Simulation summary

- rutile HfO$_2$: MACE-MPA-0 (machine-learned potential) volume 13 Å³/atom; vs expt.: HfO2 (P21/c): volume 11.53 Å³/atom (diffraction)
- IrTe2 (C2/m), (100) surface, 10.0 Å film: PBE density of states within about 0.2 eV of the Fermi level 0.466 states/eV per atom
- CoCrS$_2$Br$_2$ (Pmm2), free-standing 2D crystal, 1 ML: rVV10 net magnetic moment 0.5 μB/atom
- intermetallic Ca$_2$Pd$_2$In (C2/c): SevenNet-0 (machine-learned potential) volume 24 Å³/atom
- HfTiO$_4$ (hafnium titanium oxide) (P2$_1$/m): PBE+U calculated band gap 3.3 eV; vs expt.: HfTiO4 (orthorhombic, Pbcn): optical gap 3.42 eV (film, annealed, indirect allowed transition, XPS Hf:Ti 0.38:0.62, optical absorption)
- TiReGe (titanium rhenium germanide) (P31m), neutral $\mathrm{Vac_{Ge}}$ defect (6-fold site), cell size N$_{atoms}$ = 27: PBE density of states within about 0.4 eV of the Fermi level 0.599 states/eV per atom
- cubic GaN: HSEsol calculated band gap 2.7 eV; vs expt.: band gap 3.3 eV (zincblende, 0 K)
- Pt$_2$Si (platinum silicide) (I4/mmm), (100) facet, 5.9 Å thin film: PBE work function 5.1 eV; vs expt.: Pt2Si (I4/mmm): work function 5.6 eV